Calculated properties

r2SCAN+D4 gives the Hg_Zn defect in KPZn in P6̄m2 (7.14% Hg-doped) a computed maximum gap around the Fermi energy of 1.146 eV and a computed highest occupied to lowest unoccupied eigenvalue gap of 1.146 eV.
HSE06 gives the neutral Bᵢ defect in B₅H₃O₁₁Sr₂ in C2 (periodic cell with 42 atoms) a computed maximum gap around the Fermi energy of 3.971 eV, a computed highest occupied to lowest unoccupied eigenvalue gap of 2.693 eV, a total spin magnetic moment of the cell of 1 μ_B and a max. atomic spin moment m_s of 0.171 μ_B.
HSE06 predicts that Ga₂Se₂Te in I4₁md has a computed maximum gap around the Fermi energy of 2.640 eV and a computed highest occupied to lowest unoccupied eigenvalue gap of 2.640 eV.
HSE06 predicts that wattersite CrHg₅O₆ has a computed maximum gap around the Fermi energy of 1.917 eV and a computed highest occupied to lowest unoccupied eigenvalue gap of 1.917 eV.
HSE06 predicts that the neutral v_Ga defect in Ga₂InN₄Sc in C2/m (periodic cell with 32 atoms) (remark: doubtful: the moment doesn't fit the electron count, so bands are partly filled on this k-mesh) has a computed maximum gap around the Fermi energy of 2.232 eV, a computed highest occupied to lowest unoccupied eigenvalue gap of 0.000 eV, a total spin magnetic moment of the cell of 2.251 μ_B and a max. atomic spin moment m_s of 0.515 μ_B.
HSE06 predicts that O₄SnSr₂ in Cmce has a computed maximum gap around the Fermi energy of 4.677 eV and a computed highest occupied to lowest unoccupied eigenvalue gap of 4.677 eV. In experiments on O4SnSr2 (Cmce), the optical gap is 4.6 eV (roughly, at an unstated temperature, by optical absorption).
mBEEF gives the Sr_Mg defect in GeMg₂O₄ in Fd3̄m (substitution level 1/8) a computed maximum gap around the Fermi energy of 3.336 eV and a computed highest occupied to lowest unoccupied eigenvalue gap of 3.336 eV. When GeMg2O4 (spinel, Fd-3m) is measured, the optical gap is 5.1 eV (film, spectroscopic ellipsometry).
HSE06 gives Br₃InSn in R3c a computed maximum gap around the Fermi energy of 2.099 eV and a computed highest occupied to lowest unoccupied eigenvalue gap of 2.099 eV.
r2SCAN+D3(BJ) gives the Sb_S defect (site 6 of 6) in HfS₆TiZr in P3m1 (substitution level 1/24) (remark: doubtful: the moment doesn't fit the electron count, so bands are partly filled on this k-mesh) a computed maximum gap around the Fermi energy of 0.255 eV and a computed highest occupied to lowest unoccupied eigenvalue gap of 0.000 eV.
MGGAC predicts that HP2-S₂Si has a computed maximum gap around the Fermi energy of 3.670 eV and a computed highest occupied to lowest unoccupied eigenvalue gap of 3.670 eV.
HSE06+D3(BJ) gives a neutral Br vacancy (site 2 of 2) in Ga2PbBr6 in R3 (36-atom cell) (remark: doubtful) a computed maximum gap around the Fermi energy of 1.293 eV.
HSE06 gives N substituting for S (site 2 of 2) in Zn3S2Se in P-4m2 (1 in 16) a computed maximum gap around the Fermi energy of 2.815 eV and a computed highest occupied to lowest unoccupied eigenvalue gap of 0.000 eV.
LDA gives Mn₂O₆SnZn in R3 a computed maximum gap around the Fermi energy of 0.602 eV and a computed highest occupied to lowest unoccupied eigenvalue gap of 0.183 eV.
HSE06 gives S substituting for O (3-fold site) in LiAlSi2O6 in C222 (1 in 18) a computed maximum gap around the Fermi energy of 5.878 eV and a computed highest occupied to lowest unoccupied eigenvalue gap of 5.878 eV.
LDA predicts that the Zn_In defect (site 2 of 2) in Bi₃InO₆ in R3̄ (substitution level 1/4) has a computed maximum gap around the Fermi energy of 1.999 eV and a computed highest occupied to lowest unoccupied eigenvalue gap of 0.000 eV.
HSEsol gives the Te_S defect (site 5 of 8) in HgS₄Zn₃ in Pm (substitution level 1/16) a computed maximum gap around the Fermi energy of 1.702 eV and a computed highest occupied to lowest unoccupied eigenvalue gap of 1.702 eV.
HSE06 gives a neutral K interstitial in CsKO in C2/m (36-atom cell) (remark: doubtful) a computed maximum gap around the Fermi energy of 1.159 eV and a total spin magnetic moment of the cell of 1 μ_B.
HSE06 gives a neutral O vacancy (site 6 of 6) in MgCd3Zn2O6 in Cm (24-atom cell) a computed maximum gap around the Fermi energy of 1.579 eV and a computed highest occupied to lowest unoccupied eigenvalue gap of 1.579 eV.
RS-DDH gives the P_N defect in Ba₄BrFN₂ in R3̄m (substitution level 1/8) a computed maximum gap around the Fermi energy of 2.253 eV and a computed highest occupied to lowest unoccupied eigenvalue gap of 2.253 eV.
DD-RSH-CAM predicts that BaCo₂O₈P₂ in P3̄ has a computed maximum gap around the Fermi energy of 7.436 eV, a computed highest occupied to lowest unoccupied eigenvalue gap of 7.436 eV and a max. atomic spin moment m_s of 2.723 μ_B.
DD-RSH-CAM predicts that Ge3Si5 in P-4m2 has a computed maximum gap around the Fermi energy of 0.953 eV and a computed highest occupied to lowest unoccupied eigenvalue gap of 0.953 eV.
PBEsol predicts that C₂₄Mg₁₅Na in Cm (remark: doubtful: the moment doesn't fit the electron count, so bands are partly filled on this k-mesh) has a computed maximum gap around the Fermi energy of 1.405 eV and a computed highest occupied to lowest unoccupied eigenvalue gap of 0.000 eV.
r2SCANh gives the Te_S defect (site 1 of 3) in enargite-type Cu₃PS₄ (substitution level 1/16) a computed maximum gap around the Fermi energy of 1.715 eV and a computed highest occupied to lowest unoccupied eigenvalue gap of 1.715 eV.
vdW-DF-cx predicts that the Te_Se defect (5-fold site) in CaSe₄Y₂ in P2/m (substitution level 1/16) has a computed maximum gap around the Fermi energy of 1.099 eV and a computed highest occupied to lowest unoccupied eigenvalue gap of 1.099 eV.